PET-MAD-S 1.6 (machine-learned potential) gives WAlSe4 (C2/m, No. 12) an average volume per atom of 21.7 Å3/atom.

HSE06 predicts that HgInPSe (R3m, No. 160) has an average volume per atom of 27.3 Å3/atom.

SCAN predicts that PtCoO2 delafossite (biaxial ε∥ = -1.2%, (0001) plane) has an average volume per atom of 9.9 Å3/atom.

LDA gives MnPbSeTe (Pmn21, No. 31) (remark: not the ground state) an average volume per atom of 27.9 Å3/atom.

r2SCAN+rVV10 predicts that Sn2S3 (P-3m1, No. 164) has an average volume per atom of 23.2 Å3/atom. As measured, Sn2S3 (Pnma) has a volume of 23.28 Å³/atom (diffraction).

LDA gives Ca3WO6 (C2/m, No. 12) an average volume per atom of 12.6 Å3/atom. When Ca3WO6 (P21/c) is measured, the volume is 12.91 Å³/atom (diffraction).

r2SCAN-L gives Ti3C2N (I4/mmm, No. 139) an average volume per atom of 9.9 Å3/atom.

LDA predicts that LiLa2AuO2Te2 (P-4m2) has an average volume per atom of 20.3 Å3/atom.

MS-B86bl gives ZrMo5Ge2 (P-4m2, No. 115) an average volume per atom of 15.7 Å3/atom.

EAM (force field) gives MoPd3 (Pmm2, No. 25) an average volume per atom of 15.6 Å3/atom.

r2SCAN+rVV10 predicts that WNi3 (Pm-3n, No. 223) has an average volume per atom of 11.7 Å3/atom.

HSE06 predicts that D019 Fe3Sn (P63/mmc, No. 194) (ε_[1-100] = +0.5%, uniaxial) has an average volume per atom of 14.8 Å3/atom. Experimentally, unstrained Fe3Sn (P63/mmc) has a volume of 13.98 Å³/atom (diffraction).